Q: What does evGW0@r2SCAN give for Cu2ZnSnS4 (I-4) (+1% uniaxial strain along [001])?
A: The theoretical direct gap E_g,dir is 1.018 eV.

Q: What does AM05 give for InAgGeSe₄ (I4̄) (under uniaxial strain of +1% in the [001] direction)?
A: The theoretical direct gap E_g,dir is 0.848 eV.

Task: estimate the DD-r2SCANH result for hexagonal delafossite CuScO₂.
Answer: theoretical direct gap E_g,dir 4.156 eV
Experiment gives CuScO2 (3-layer polytype, R-3m) an optical gap of 3.88 eV (powder, UV-vis absorption spectra).

Task: estimate the DFT-HSE06 result for SrSiTeO₆ (P6̄c2).
Answer: theoretical direct gap E_g,dir 5.578 eV

Task: estimate the DSH result for Zn₂Mg₂BeTe₅ (R3m) (under uniaxial strain of -2.4% in the [11̄00] direction).
Answer: theoretical direct gap E_g,dir 3.086 eV

Task: estimate the DFT (LDA) result for Zn₃MgNa₂K₂P₄ (Fmm2) (under uniaxial strain of +3% in the [100] direction).
Answer: theoretical direct gap E_g,dir 0.907 eV

Q: What does DFT-HSE06 give for CoCs₂S₂F (P3̄m1) (under uniaxial strain of +0.75% in the [0001] direction)?
A: The theoretical direct gap E_g,dir is 2.235 eV, the strain energy is 0.362 meV per atom and the uniaxial stress σ (positive in tension) is 0.701 GPa.

Q: What does DD-RSH-CAM give for HgBeS₂ (P4̄m2) (under uniaxial strain of -2.25% in the [001] direction)?
A: The theoretical direct gap E_g,dir is 2.374 eV.